Within DFT-r2SCAN, hexagonal ScIrGa (No. 189) is found to have a lattice constant a of 6.935 Å, a lattice constant c of 3.671 Å, a density of 9.998 g/cm³, a mean distance to the nearest neighbour of 2.653 Å and a shortest distance between two atoms of 2.567 Å.
Within DFT-r2SCAN, Pb at the Ga position (Pb_Ga) (site 1 of 3) in monoclinic Ga₃Al₄P₆As (No. 8) (1/9 substitution) is found to have a lattice constant a of 17.04 Å, a lattice constant b of 3.915 Å, a lattice constant c of 9.592 Å, a mean distance from the doped site to its 4 nearest neighbours of 2.672 Å and a change in volume per atom of 2.084 %.
Sn substituting for Te in NiAs-type MgTe (P63/mmc) (1 in 36) was studied in DFT-r2SCAN, where its lattice constant a equals 4.203 Å, its lattice constant c equals 6.902 Å, its mean distance from the doped site to its 6 nearest neighbours equals 3.011 Å and its change in volume per atom equals 0.237 %.
Ni at the Pd position (Ni_Pd) in tetragonal Hf₄PdGa (No. 124) (1/4 substitution) was studied in DFT-r2SCAN, where its lattice constant a equals 6.625 Å, its lattice constant c equals 5.294 Å, its mean distance from the doped site to its 10 nearest neighbours equals 2.741 Å and its change in volume per atom equals -1.079 %.
Within DFT-r2SCAN, monoclinic La₂Zr₂GeO₉ (No. 12) is found to have a lattice constant a of 17.63 Å, a lattice constant b of 6.149 Å, a lattice constant c of 7.851 Å and a β of the conventional cell of 111.0 °.
As at the Sb position (As_Sb) (5-fold site) in orthorhombic La₂PtNi₄Sb₃ (No. 21) (1/9 substitution) was studied in DFT-r2SCAN, where its lattice constant a equals 6.133 Å, its lattice constant b equals 6.177 Å, its lattice constant c equals 10.11 Å, its mean distance from the doped site to its 5 nearest neighbours equals 2.344 Å and its change in volume per atom equals -1.515 %.
trigonal MnNiS₂O₈ (No. 164) was studied in DFT-PBEsol, where its lattice constant a equals 5.067 Å, its lattice constant c equals 6.147 Å, its density equals 3.714 g/cm³, its mean distance to the nearest neighbour equals 1.594 Å and its mean distance from Ni to its 6 nearest neighbours equals 2.027 Å.
Within DFT-PBEsol, Zr substituting for Np in NpAl3 (Pm-3m) (1 in 8) is found to have a lattice constant a of 4.187 Å, a mean distance from the doped site to its 12 nearest neighbours of 2.953 Å and a change in volume per atom of -1.286 %.
Ga at the Pb position (Ga_Pb) (site 2 of 4) in monoclinic ordered Pb₂CdSe₁.₅Te₁.₅ (No. 8) (1/12 substitution) was studied in DFT-r2SCAN, where its lattice constant a equals 14.49 Å, its lattice constant b equals 4.384 Å, its lattice constant c equals 12.42 Å, its mean distance from the doped site to its 6 nearest neighbours equals 2.995 Å and its change in volume per atom equals -0.444 %.
Within DFT-r2SCAN, P at the Se position (P_Se) (site 1 of 2) in orthorhombic CdSe (No. 59) (1/12 substitution) is found to have a lattice constant a of 4.343 Å, a lattice constant b of 13.46 Å, a lattice constant c of 6.351 Å, a mean distance from the doped site to its 4 nearest neighbours of 2.499 Å and a change in volume per atom of -1.484 %.
Pd at the Ni position (Pd_Ni) in hexagonal Mn₄NiAuN₂ (No. 187) (1/4 substitution) was studied in DFT-r2SCAN, where its lattice constant a equals 2.884 Å, its lattice constant c equals 12.96 Å, its mean distance from the doped site to its 12 nearest neighbours equals 2.748 Å and its change in volume per atom equals 2.683 %.
Sb at the Os position (Sb_Os) in orthorhombic OsCl₄ (No. 65) (1/6 substitution) was studied in r²SCAN+D3(BJ), where its lattice constant a equals 8.068 Å, its lattice constant b equals 8.326 Å, its lattice constant c equals 3.635 Å, its mean distance from the doped site to its 6 nearest neighbours equals 2.571 Å and its change in volume per atom equals 3.088 %.
Within DFT-r2SCAN, cubic RhGaSb (No. 216) is found to have a lattice constant a of 6.126 Å.
double perovskite MgLa₂RhO₆ was studied in DFT-r2SCAN, where its lattice constant a equals 5.582 Å, its lattice constant b equals 5.621 Å, its lattice constant c equals 9.597 Å, its density equals 6.764 g/cm³, its mean distance to the nearest neighbour equals 2.084 Å and its β of the conventional cell equals 125.2 °. As measured, it has a = 5.579 Å (powder, X-ray diffraction, on the paper's own axes).
Within DFT-r2SCAN, rhombohedral Sb₄Te₃ (No. 166) is found to have a lattice constant a of 4.319 Å and a lattice constant c of 43.15 Å. When it is measured, a = 4.26, c = 41.55 Å (laitakarite type).
Within DFT-r2SCAN, Al at the Si position (Al_Si) (site 3 of 6) in rhombohedral GeSi₃C (No. 160) (1/18 substitution) is found to have a lattice constant a of 3.576 Å, a lattice constant c of 45.43 Å, a mean distance from the doped site to its 4 nearest neighbours of 2.352 Å and a change in volume per atom of 0.558 %.